First-principles data

formula & symmetry & system & theory & remark & result & expt. \\
\hline
LaMgPd2 & #225 & (110)-oriented surface & r²SCAN & - & specific surface energy 0.69 J/m^2 & - \\
Ac2(AsO3)(AsO4) & Pm & neutral O vacancy & r²SCAN & - & change in total supercell magnetisation on introducing a vacancy 0.00 μ_B & - \\
GdBrCl2 & #11 & - & r²SCAN+rVV10 & the magnetic order is undecided & magnetic moment per atom 1.75 μ_B/atom & - \\
CuThNS & #129 & - & r²SCAN+rVV10 & - & calculated density 8.52 g/cc; energy above the convex hull of competing phases 31 meV per atom; cohesive energy (E_coh) 6.11 eV/atom & - \\
boron phosphide & #156 & - & r²SCAN & - & atomic volume 11.7 Å3/atom & BP (F-43m): volume 11.77 Å³/atom (diffraction) \\
SrTiTeO6 & #149 & - & r²SCAN+rVV10 & - & formation energy -2.51 eV/atom & - \\
ZrPd & #129 & - & r²SCAN & - & formation energy -0.61 eV/atom & ZrPd (Cm): formation enthalpy -122.6 kJ/mol, or -0.6353 eV/atom (high-temperature mixing calorimetry at 1400 K) \\
NC-Si(O)(O)-O-Si-H dimer configuration at ε = +1% & - & - & PBE & - & strain and steric energy 0.63 eV per dimer; IP 6.80 eV & - \\
GaAs, doped with 10^16.5 cm⁻³ Mg and 10^15 cm⁻³ O, grown at 800 °C with anion share 0.05 & - & - & r²SCAN & an upper limit & log10 dopant solubility [cm^-3] 10.00 & - \\
cubic SrF2 & Fm-3m & - & r²SCAN & - & formation energy -4.24 eV/atom & formation enthalpy -1217 kJ/mol (fluorite) \\
CaRhGe & #62 & - & r²SCAN & - & atomic volume 18.9 Å3/atom & - \\
calcium fluoroberyllate & #88 & - & r²SCAN & - & atomic volume 10.8 Å3/atom & - \\
Ho2MgSe4 & #227 & Ca_Ho defect & r²SCAN+rVV10, against HSE06's band edges & 4f levels left out & deepest defect transition level, from the nearer of the VBM and CBM 0.28 eV; EA − EV of the dopant 0.28 eV & - \\
Si: silicon with 2 Cu and 1 Si added, structure a84162 & - & - & PBEsol & - & relative energy (starting structure = 0) -1.17 eV & - \\
BaSbO2Cl & #63 & - & DD-r²SCANH with spin-orbit coupling & - & DD-r2SCANH minimum direct gap minus fundamental gap 0.02 eV & - \\
ZrTiO2 & P-6 & - & r²SCAN & - & magnetic moment per atom 0.00 μ_B/atom & - \\
KNa2BN2 & #139 & (101)-oriented surface, another termination & r²SCAN+rVV10 & may be polar & specific surface energy 0.85 J/m^2 & - \\
CsLaSeS & #156 & (01-12)-oriented surface & r²SCAN+rVV10 & - & specific surface energy 0.46 J/m^2 & - \\
Lu2Hf & #12 & (100)-oriented surface & r²SCAN & - & work function Φ 2.88 eV & - \\
ErCo2B2 & I4/mmm & - & r²SCAN & 4f moments left out & magnetic moment per atom 0.00 μ_B/atom & - \\
Na2NiO2 & Immm & ion: Na, by: vacancy, directions: 1 & r²SCAN (on a learned potential's structures, which DFT didn't relax again where its forces were small, with any size correction from that potential's own relaxations) & - & activation energy for sodium vacancy hopping 0.07 eV & - \\
Rb2LiYCl6 & I4/m & - & r²SCAN+rVV10 & - & calculated density 2.97 g/cc; energy above the convex hull of competing phases -1 meV per atom; cohesive energy (E_coh) 4.02 eV/atom & - \\
CuGaO2, doped with 10^20.45 cm⁻³ Na, grown at 1100 °C with anion share 1 and copper share 1 and 10^0 bar of hydrogen & - & - & r²SCAN & hydrogen from H2 or its compound with the anion, whichever gives it the lower chemical potential & log10 of the free hole concentration p in cm⁻³ 20.24; compensating charge density (log10 of the value in cm⁻³) 16.19; log10 dopant solubility [cm^-3] 20.49; dopant supersaturation -0.0128 eV & - \\
TlCaP3O9 & #188 & - & r²SCAN & - & r2SCAN electronic dielectric constant 2.60 & - \\